r²SCAN+D3(BJ)-ATM gives an atomically thin sheet of ZrS₃ an EA of 4.79 eV.

LDA predicts that tin substituting for antimony in hexagonal Zr₅SiSb₃ in #193 (dopant: Sn, 16.7%) has a density of states within about 0.4 eV of the Fermi energy of 0.440 states/eV per atom.

HSE06@PBE gives 4H-CdI₂ a calculated lowest direct band-gap energy E_dir of 3.141 eV. Experiment gives CdI2 (P63mc) a smallest direct gap of 3.8 eV (at an unstated temperature, by optical reflectivity, on a single crystal).

SevenNet-l3i5+D3(BJ) (machine-learned potential) predicts that monoclinic BaSr₃F₈ in #12 has a ΔEf of -4.03 eV atom⁻¹.

PBE predicts that orthorhombic Ga₃AsSb₂ (010) in #44 (d_slab = 19.0 Å) has an IP of 4.54 eV.

LDA gives the (111) surface of cubic BaCl2 in Fm-3m (8.5 Å film) an EA of 2.23 eV.

HSE06@PBE gives tetragonal Ba₂SnO₄ (001) in #139 (d_slab = 20.2 Å) a calculated lowest direct band-gap energy E_dir of 3.852 eV.

LDA gives monoclinic Sc₂InAl₃N₆ in #8 a calculated largest Eg near the Fermi energy of 1.654 eV and a calculated electronic gap between occupied and empty levels of 1.654 eV.